First-principles data

| compound | space group | system | method | result | experiment |
|---|---|---|---|---|---|
| trigonal TaSiC$_2$ | P3m1, No. 156 | neutral Si-site vacancy (V$_\text{Si}$) (site 4 of 4), 48-atom cell | PBE | DOS near E$_F$ (about ±0.4 eV) 0.323 states/eV per atom | - |
| monoclinic Al$_2$GaInO$_6$ | Cm, No. 8 | Pb substituting for In (Pb$_\text{In}$), 1 in 4 | PBEsol+D3(BJ) | net spin magnetisation per cell 0.924 μ_B; largest atomic spin magnetic moment 0.236 μ_B | - |
| ThCr2Si2-type Ru$_2$BaAs$_2$ | I4/mmm, No. 139 | Si substituting for As (Si$_\text{As}$), 1 in 10 | r2SCAN | DOS near E$_F$ (about ±0.4 eV) 0.375 states/eV per atom | - |
| PtCo | - | (110) surface slab, about 11 Å thick, with Si for the outermost Pt | PBEsol | magnetic moment 0.79 μB/atom | - |
| (010) orthorhombic Ta$_2$HfC$_3$ surface | Immm, No. 71 | 4.5 Å film | PBEsol | surface energy γ 2.08 J/m² | - |
| GaTe | - | sheet | HSE06@PBE | calculated VBM–CBM gap 2.13 eV | - |
| hexagonal Pt$_5$Ba | P6/mmm, No. 191 | La substituting for Ba (La$_\text{Ba}$), under -1.5% of biaxial strain in the (0001) plane, 16.7% La | PBE | DOS near E$_F$ (about ±0.4 eV) 0.722 states/eV per atom | - |
| monoclinic ordered Ga$_{0.2}$Al$_{0.8}$As | Cm, No. 8 | - | PET-OMat-S (machine-learned potential) | formation energy -0.45 eV per atom | - |
| trigonal SnPb$_2$Se$_3$ | P$\bar{3}$m1, No. 164 | - | HSE06 | calculated max. energy gap near E$_F$ 0.412 eV; calculated highest occupied to lowest unoccupied eigenvalue gap 0.412 eV | SnPb2Se3 (alloy, Fm-3m): band gap = 0.1 eV (film, doped, 2 K, infrared Landau-level magneto-spectroscopy) |
| trigonal WNb$_2$CN$_2$ | P3m1, No. 156 | neutral Nb-site vacancy (V$_\text{Nb}$) (next to 3 C and 3 N), 24-atom cell | PBEsol | DOS near E$_F$ (about ±0.4 eV) 0.223 states/eV per atom | - |
| MgCdTi2O6 | R3 | - | PBEsol | a 5.156 Å; c 14.24 Å | - |
| rhombohedral ScSbSeTe$_2$ | R3m, No. 160 | - | PBE+D3(BJ) | volume 27.7 Å³/atom | - |